r²SCAN run on Cu3Ni3Mn4Si2 (C2/m) finished: cell volume per atom = 12.3 Å^3/atom
r²SCAN run on Cu2Ni6Co9Y2 (C2/m) finished: cell volume per atom = 12.6 Å^3/atom
r²SCAN+rVV10 run on SrTlCs2Br5 (P2_1/m) finished: cell volume per atom = 38.3 Å^3/atom
r²SCAN+D4 run on LaO2H (Pmn2_1) finished: cell volume per atom = 13.1 Å^3/atom
r²SCAN run on CaZnSn (F-43m) finished: cell volume per atom = 24.6 Å^3/atom [expt.: CaZnSn (P63mc): volume = 23.86 Å³/atom (diffraction)]
r²SCAN run on P4N3Cl11 (P1) finished: cell volume per atom = 28.0 Å^3/atom
r²SCAN+rVV10 run on Ni3Ba4C18 (P-3m1) finished: cell volume per atom = 13.4 Å^3/atom
r²SCAN run on CoHf6Sb2 (P-62m) finished: cell volume per atom = 20.4 Å^3/atom